Computed values

rhombohedral Zr2TiS3Se3 in R3, atomically thin sheet, 1 monolayer | GLLB-SC | calculated lowest direct band-gap energy E_dir: 1.355 eV
α-Sn(001) surface, 13.1 Å thick hydrogen-passivated film | DFT (PBEsol) | calculated lowest direct band-gap energy E_dir: 0.284 eV [experimental value: bulk Sn (α, Fd-3m): band gap 0.0 eV (0 K)]
orthorhombic MgSiN2(010) surface in Pna21, film thickness 6.5 Å | HSE06 hybrid DFT | calculated lowest direct band-gap energy E_dir: 4.231 eV [experimental value: MgSiN2 (Pna21): smallest direct gap 6.35 eV (film, optical transmittance)]
orthorhombic GeSc2SeTe3 in Imm2 | HSE06 hybrid DFT | calculated lowest direct band-gap energy E_dir: 1.029 eV
ZrTiO4 in I-4m2, (100) surface, 3.9 Å film | DFT (PBE) | calculated lowest direct band-gap energy E_dir: 3.904 eV [experimental value: bulk ZrTiO4 (alloy, Pbcn): band gap 3.65 eV (diffuse reflectance at room temperature)]
GaAlN2 in Pmn21 | DFT (PBE) | calculated lowest direct band-gap energy E_dir: 2.740 eV
monoclinic InGaAlN3 in P21 | HSE06@PBE | calculated lowest direct band-gap energy E_dir: 2.887 eV
trigonal InGaSb2(11-20) surface in P3m1, film thickness 8.9 Å | DFT (PBEsol) | calculated lowest direct band-gap energy E_dir: 1.106 eV [experimental value: bulk Ga0.5In0.5Sb (alloy, F-43m): band gap 0.34 eV]
wurtzite MgTe(10-10) surface, film thickness 15.8 Å | DFT-LDA | calculated lowest direct band-gap energy E_dir: 2.403 eV [experimental value: bulk MgTe (β, wurtzite, P63mc): band gap 3.49 eV (direct)]
wolframite InTaO4 in P2/c | r2SCAN meta-GGA | calculated lowest direct band-gap energy E_dir: 4.449 eV
zircon-type HfSiO4 | DFT (PBE) | calculated lowest direct band-gap energy E_dir: 5.779 eV
monoclinic InSe in C2/m, atomically thin sheet, 1 monolayer | PBE+D3(BJ) | calculated lowest direct band-gap energy E_dir: 1.978 eV [experimental value: bulk InSe (rhombohedral, R3m): smallest direct gap 1.35 eV]
tetragonal GeSiO4(110) surface in I41md, film thickness 8.6 Å | HSE06@PBE | calculated lowest direct band-gap energy E_dir: 4.868 eV
tetragonal HfSiSe(100) surface in P4/nmm, film thickness 3.6 Å | HSE06 hybrid DFT | calculated lowest direct band-gap energy E_dir: 0.505 eV
wurtzite ZnTe in P63mc, (11-20) surface, 8.7 Å film | HSEsol | calculated lowest direct band-gap energy E_dir: 2.792 eV [experimental value: ZnTe (P63mc): optical gap 3.13 eV (nanostructure, 1.5 nm, (11-20) face, UV-Vis absorption)]
orthorhombic Sn5ZnO6 in Pmm2, atomically thin sheet, 1 monolayer | vdW-DF | calculated lowest direct band-gap energy E_dir: 2.813 eV